With HSE06+D3(BJ), we obtain for C12H16CdN2S8 (C2/m) (-0.8% biaxial strain in the (010) plane) a computed smallest direct gap of 2.372 eV. With DFT (r2SCAN), we obtain for Mg2C3 (Pnnm) an onset of strong absorption (10 per μm) of 3.277 eV, a reflectance at 589 nm of 20.54 %, a refractive index at 589 nm of 2.658, an extinction coefficient at 589 nm of 0.000, a refractive index at 193 nm of 1.215 and an extinction coefficient at 193 nm of 0.883. With DFT (PBEsol), we obtain for SnGaSiN₃ (Cc, no. 9) a mean electron effective mass of 0.38 electron masses. Calculations on InAl₂P₂As (P3m1, no. 156) (on the lattice of GaAl2P2As) with MVS yield a mean electron effective mass of 0.38 electron masses. With DFT (r2SCAN), we obtain for LuInSe₂ (R3̄m, no. 166) (remark: without LO-TO splitting) a highest zone-center phonon frequency of 165 cm⁻¹. As measured, C7H5Br2NO2 (P-1) has a volume of 12.35 Å³/atom (293 K, diffraction). Calculations on C₇H₅Br₂NO₂ (P1̄, no. 2) with HSE06+D3 yield a volume of 12.6 Å³ per atom. With DFT (r2SCAN), we obtain for wurtzstannite Cu₂ZnGeS₄ (+1.6% uniaxial strain along [010]) a longest distance from Cu to its first shell of neighbours of 2.311 Å and a mean transverse strain of -0.461 %. With SevenNet-l3i5 (machine-learned potential), we obtain for K3SeO4F (I4/mcm) a formation energy of -1.72 eV per atom. In experiments on Si (Fd-3m), the refractive index is 3.42 (mid-infrared). With mBJ, we obtain for hexagonal diamond Si (P63/mmc) an onset of strong absorption (10 per μm) of 3.029 eV, a reflectance at 589 nm of 32.42 %, a refractive index at 589 nm of 3.645, an extinction coefficient at 589 nm of 0.000, a refractive index at 193 nm of 1.121 and an extinction coefficient at 193 nm of 2.818. With GAM, we obtain for C₆Cl₂N₂S₄ (P2₁/c, no. 14) (at 6 GPa) (remark: doubtful) a hole mass (harmonic mean over directions) of 1.325 m_e. With evGW0@r2SCAN, we obtain for Cs₂SnCl₄I₂ (I4/mmm, no. 139) an onset of strong absorption (10 per μm) of 4.931 eV, a reflectance at 589 nm of 7.624 %, a refractive index at 589 nm of 1.763, an extinction coefficient at 589 nm of 0.000, a refractive index at 193 nm of 1.874 and an extinction coefficient at 193 nm of 0.073. Calculations on Pb2AlNbO6 (Fm-3m) with HSE06+BSE yield a refractive index at 589 nm with excitons of 2.760.